Simulation summary

Ta$_{5}$Nb$_{2}$ (space group I4/mmm), -4.5% biaxial strain in the (001) plane | LDA (remark: doubtful: the average over energy may be far from the value at the Fermi level itself, and can even change the other way) | density of states N(E) averaged over approximately E$_{F}$ ± 0.2 eV 1.359 states/eV per atom
double perovskite Ba2MgWO6 (space group Fm-3m) | PBEsol | B$_{0}$ 136 GPa; vs experiment: bulk modulus = 137 GPa (powder, high-pressure equation of state)
Ga$_{2}$TeSe$_{4}$ (space group I4/m), +1% uniaxial strain along [001] | HSE06 | calculated smallest valence-to-conduction band gap at the same k-point 2.520 eV | directionally averaged hole effective mass (harmonic mean) 1.226 m_0 | strain energy per atom 0.630 meV per atom | uniaxial stress σ (positive in tension) 0.760 GPa
TiTe$_{5}$ (space group Cmmm) | PBEsol (remark: doubtful) | density of states N(E) averaged over approximately E$_{F}$ ± 0.2 eV 0.723 states/eV per atom
Ni$_{2}$W$_{2}$Si$_{3}$Ge (space group P4mm) | r²SCAN+SOC | calculated band-gap energy 0.00 eV
Mo2CrPdN (space group P4/mmm) | TPSS | density of states N(E) averaged over approximately E$_{F}$ ± 0.2 eV 0.852 states/eV per atom | spin polarization near the Fermi level 8.05 % | maximum local spin moment 1.635 Bohr magnetons
YAlGeO$_{5}$ (space group Pbam), +2.25% shear strain between [100] and [001] | r2SCAN | avg. NN distance r$_{NN}$ 1.887 Å | minimum distance from Ge to its nearest neighbors 1.758 Å | maximum first-shell bond length around germanium 1.914 Å
Hf$_{5}$Ta (space group P-62m) | WC | density of states N(E) averaged over approximately E$_{F}$ ± 0.2 eV 1.256 states/eV per atom